Calculated properties

Bi$_2$Sc$_2$AlN$_5$ (R3m, #160) / r2SCAN meta-GGA / density: 7.854 g/cm³ / mean distance to the nearest neighbour: 2.273 Å / lattice constant a: 3.267 Å / lattice constant c: 41.51 Å / mean distance from the Bi site to its 6 nearest neighbours: 2.515 Å
NbPt$_2$ (Fd$\bar{3}$m, #227) / HSE06 hybrid DFT / energy of formation: -0.3 eV per atom
LiSn (P2/m, #10) / PET-MAD-S 1.6 (machine-learned potential) / volume: 21 Å³ per atom [lab value: volume = 20.53 Å³/atom (diffraction)]
rocksalt ScSe, biaxially strained by +2% in the (001) plane, cell otherwise fixed / GW (G0W0 from PBEsol) / density of states within about 0.2 eV of the Fermi level: 0.607 states/eV per atom / mean Fermi velocity: 6.738 10⁵ m/s